Simulation summary

Formula  Symmetry  System  Method  Remark  Result  experimental value
monoclinic lead tellurite  P21/m, No. 11  under uniaxial strain of -1% in the [010] direction  r2SCAN  -  mean atomic volume 17.6 Å³ per atom  unstrained PbTeO3 (C2/c): volume = 17.46 Å³/atom (295 K, diffraction)
hexagonal niobium mononitride  P63/mmc, No. 194  using the ZrN cell parameters  r2SCAN  doubtful  avg. Fermi velocity vF 4.590 10⁵ m/s  -
trigonal platinum(IV) sulfide  P-3m1, No. 164  under uniaxial strain of -1.6% in the [1-100] direction  PBE+D3(BJ)  -  mean atomic volume 17.2 Å³ per atom  unstrained PtS2 (P-3m1): volume = 18.26 Å³/atom (diffraction)
Ba2Hf2P3Cl3  P-6m2  -  MS2  -  density of states within about 0.2 eV of the Fermi energy 0.257 states/eV per atom  -
β-gallium(II) telluride  -  -  PBE+D3(BJ)  -  c33 36.24 GPa; c44 10.74 GPa; Poisson's ratio (Voigt–Reuss–Hill average) 0.236  -
HfTaSi2  Pmmm  -  MACE-MPA-0 (machine-learned potential)  without LO-TO splitting  ω_max(Γ) 363 cm-1  -
tetragonal strontium ruthenium iron oxide (Sr2RuFeO6)  P4/mmm, No. 123  under uniaxial strain of +0.75% in the [110] direction  MACE-MPA-0 (machine-learned potential)  -  mean atomic volume 12.6 Å³ per atom  -
ZrNbO4  Pmmn  -  r2SCAN  doubtful  density of states within about 0.4 eV of the Fermi energy 0.504 states/eV per atom  -
RhCu  P63/mmc  on the lattice of CoCu  PBE  -  avg. Fermi velocity vF 3.212 10⁵ m/s; largest atomic spin magnetic moment 0.000 Bohr magnetons; direction-averaged Drude plasma frequency 7.110 eV; intraband plasma frequency ωp (E ∥ ab) 8.187 eV; c-axis Drude plasma frequency 4.196 eV; ρ0λ averaged over transport directions 5.134 10⁻¹⁶ Ω m²  -
tetragonal intermetallic Sr5Cd4Al  P4/mmm, No. 123  -  SevenNet-l3i5 (machine-learned potential)  -  wavenumber of the lowest-lying optical phonon at the Brillouin zone centre (negative if imaginary) 28.86 cm-1  -
monoclinic platinum diphosphide  C2/c, No. 15  -  MACE-MPA-0 (machine-learned potential)  -  heat of formation -0.61 eV/atom  -
HfTiNbN3  I4mm  +1.5% biaxial strain in the (110) plane  PBEsol  -  mean atomic volume 10.8 Å³ per atom  -